Simulation summary

formula; symmetry; experiment; functional; volume [Å³/atom]
indium metaphosphate (InP3O9); Cc; volume = 13.12 Å³/atom (diffraction); HSE06; 14
Cd2MgSSe2; Imm2; -; r²SCAN+rVV10; 26
NOTi3; C2/m; -; r2SCAN; 11
hexavanadium tridecaoxide (V6O13); C2/m; volume = 11.49 Å³/atom (diffraction); r²SCAN+U; 11
BiLiS2; R-3m; -; r²SCAN+rVV10; 21
C2NbTi2; C2/c; -; PBEsol; 12
Se4V2Zr; Cm; -; r²SCAN+rVV10; 21
Al2O5V; C2/c; -; r2SCAN; 9
Mg4Zr3; I4/mmm; -; r²SCAN+rVV10; 22
NaPt3Si2; Imma; -; r2SCAN; 17
Ge6Pr2Zn3; Cmcm; volume = 19.79 Å³/atom (293 K, diffraction); r2SCAN; 20
CSn3Zr5; P6_3/mcm; volume = 19.82 Å³/atom (diffraction); r²SCAN+rVV10; 20
AlTaBr8; Cmcm; -; r²SCAN+rVV10; 32
Ni5Pd; Cmmm; -; r2SCAN; 11
GaHgInS4; I-4; -; r²SCAN+rVV10; 24
Bi2Sc3Te; P-62m; -; r²SCAN+rVV10; 27
ScIn3S6; I41/amd; -; r²SCAN+rVV10; 23
KNaTe; Pnma; volume = 33.78 Å³/atom (diffraction); r²SCAN+rVV10; 33
Be4Te3Se; P-4m2; -; r2SCAN; 21
CuGa2Te4; I-42m; -; r²SCAN+rVV10; 29
Bi5NaO18Ta4; Cm; -; r²SCAN+rVV10; 13
BaMg2In2; I4/mmm; -; r2SCAN; 30
Ga2In3Sr3; Cmcm; -; r2SCAN; 29
Co17FeNd2Si8; Fmmm; -; r2SCAN; 12